Computed values

Formula; Space group; Functional; Calculated energy gap [eV]; measured
CuMg2InSe4; I-42m, tetragonal; DD-r2SCANH with spin-orbit coupling; 2.12; -
Ga2AlN3; Imm2, orthorhombic; HSE06; 3.61; Ga2AlN3 (alloy, P63mc): band gap = 4.09 eV (film, photoluminescence peak)
CaLaCoNbO6; Pc, monoclinic; HSE06; 3.96; -
ordered SnTe0.875S0.125; R3m, rhombohedral; HSE06; 0.00; -
Ir3Sn5; P21/c; HSE06; 0.38; -
MnPdF6; R-3, rhombohedral; r2SCAN; 1.58; -
GaVF6; R-3, rhombohedral; HSE06; 3.73; -
Ag2In2SeS3; C2, monoclinic; HSE06; 1.38; -
In6MoO12; R-3, rhombohedral; HSE06; 3.67; -
Cd4SeS3; Pmn21; HSE06; 2.01; -
LaSiBO5; P31; r2SCANh; 6.67; -
MgCr2Se4; C2/m, monoclinic; HSE06; 1.07; -
stannite copper magnesium tin selenide; -; HSE06; 0.98; -
Mg3Nb6O11; P-3m1, trigonal; HSE06; 1.22; -
Be2SnGeP4; I-4, tetragonal; HSE06; 1.61; -
ordered Ga0.75Al0.25P; I-42m, tetragonal; DD-RSH-CAM with spin-orbit coupling; 2.33; -
ZnCo2S4; Fd-3m; HSE06; 1.73; -
Mg3VO4; Pm-3m, cubic; r2SCAN+U; 2.16; -
ordered Cd0.2Zn0.8O; I-4m2, tetragonal; DD-RSH-CAM with spin-orbit coupling; 2.90; -
chalcopyrite silver gallium telluride; -; DD-RSH-CAM with spin-orbit coupling; 1.31; band gap = 1.32 eV (chalcopyrite, 298 K, direct)
CuCd2GaTe4; I-4, tetragonal; r2SCAN+rVV10; 0.75; -
Ge2N3H; Cmc21; G0W0 with spin-orbit coupling; 5.04; -
Ba3AlP3; Cmce; HSE06; 1.32; -
Cs2Ti5O11; C2/m; r2SCANh; 4.24; -
Y2AlGe3; Pnma, orthorhombic; PBEsol; 0.00; band gap = 0 eV (a metal, no gap)
ordered Sn0.5Ge0.5O2; I4_1md, tetragonal; HSE06; 3.06; -
Ga3BN4; Cm, monoclinic; r2SCANh; 3.57; -
BaCaTi2O6; Pmm2; TASK; 2.84; -
SrZn2As2; P-3m1, trigonal; HSE06; 1.10; -
B2 ZrZn; -; r2SCAN+rVV10; 0.00; -
Ga3SiCN3; Pmn2_1, orthorhombic; an optimally tuned hybrid with spin-orbit coupling; 3.84; -
LiGaS2; Pna21; HSE06; 4.30; band gap = 3.93 eV (300 K, optical absorption)